{"formula": "alpha-Sn", "sg": "Fd-3m", "case": "-2% uniaxial strain along [110]", "xc": "DFT (r2SCAN)", "atomic volume [Å3/atom]": 35.1, "experimental value": "unstrained Sn (Fd-3m): volume 34.19 Å³/atom (diffraction)"}
{"formula": "SiGe4C", "sg": "P3m1", "case": "under uniaxial strain of +2.25% in the [1-100] direction", "xc": "HISS", "atomic volume [Å3/atom]": 18.6}
{"formula": "InSn", "sg": "Pm-3m", "xc": "DFT (PBEsol)", "atomic volume [Å3/atom]": 26.1}
{"formula": "NbFeIr6", "sg": "P-6m2", "xc": "hybrid DFT (HSE06)", "remark": "not the ground state", "atomic volume [Å3/atom]": 14.3}
{"formula": "CdZn5S4Se2", "sg": "P3m1", "xc": "hybrid DFT (HSE06)", "atomic volume [Å3/atom]": 21.9}
{"formula": "TaGa2Al", "sg": "I-4m2", "xc": "HSE03+SOC", "atomic volume [Å3/atom]": 15.7}
{"formula": "Ga4NAs2P", "sg": "R3m", "xc": "DFT (r2SCAN)", "atomic volume [Å3/atom]": 19.2}
{"formula": "Pt2Pd3", "sg": "I4/mmm", "case": "+1.5% biaxial strain in the (110) plane", "xc": "EAM (force field)", "atomic volume [Å3/atom]": 14.8}
{"formula": "ordered Ta1.5Nb0.5Mo", "sg": "P4/mmm", "xc": "WC", "atomic volume [Å3/atom]": 16.8}
{"formula": "B3GaP4", "sg": "P3m1", "xc": "DFT (r2SCAN)", "atomic volume [Å3/atom]": 13.6}
{"formula": "AgIr7", "sg": "P4/mmm", "case": "-1.5% biaxial strain in the (110) plane", "xc": "hybrid DFT (HSE06)", "atomic volume [Å3/atom]": 14.1}
{"formula": "Hg3SSe2", "sg": "Cmc21", "xc": "Stillinger-Weber (force field)", "atomic volume [Å3/atom]": 27.1}
{"formula": "Al5AsSb4", "sg": "R3m", "xc": "r2SCAN+D3(BJ)", "atomic volume [Å3/atom]": 27.7}
{"formula": "Ge3Se4O2", "sg": "P1", "xc": "DFT (LDA)", "atomic volume [Å3/atom]": 21.6}
{"formula": "anti-CdI2-type dititanium monoxide", "xc": "SevenNet-0 (machine-learned potential)", "atomic volume [Å3/atom]": 12.3}
{"formula": "wurtzite GaN", "sg": "P63mc", "case": "+2.4% uniaxial strain along [1-100]", "xc": "DFT (r2SCAN)", "atomic volume [Å3/atom]": 11.6, "experimental value": "unstrained GaN (P63mc): volume 11.52 Å³/atom (diffraction)"}
{"formula": "calcium pyroniobate (Ca2Nb2O7)", "sg": "Cmc2_1", "xc": "SevenNet-0 (machine-learned potential)", "atomic volume [Å3/atom]": 13.6, "experimental value": "Ca2Nb2O7 (Pna21): volume 12.72 Å³/atom (diffraction)"}
{"formula": "LaLuCu2O2Te2", "sg": "P4mm", "xc": "DFT (r2SCAN)", "atomic volume [Å3/atom]": 19.2}
{"formula": "Ti3Co2Cu", "sg": "P-3m1", "xc": "r2SCAN+rVV10", "atomic volume [Å3/atom]": 13.6}
{"formula": "GeSi2", "sg": "I-4m2", "xc": "DFT (PBEsol)", "atomic volume [Å3/atom]": 20.8}
{"formula": "Ta6O", "sg": "C2/m", "case": "+2.4% biaxial strain in the (001) plane", "xc": "BEEF-vdW", "atomic volume [Å3/atom]": 17.0}
{"formula": "Zr2Co2Sn", "sg": "Cmmm", "xc": "SOGGA", "atomic volume [Å3/atom]": 16.9}
{"formula": "Ba2Cd2Au4ZnAg", "sg": "C222", "xc": "PET-MAD-S 1.6 (machine-learned potential)", "atomic volume [Å3/atom]": 24.6}
{"formula": "Sn5SSe3Te", "sg": "I4mm", "xc": "HISS", "atomic volume [Å3/atom]": 28.2}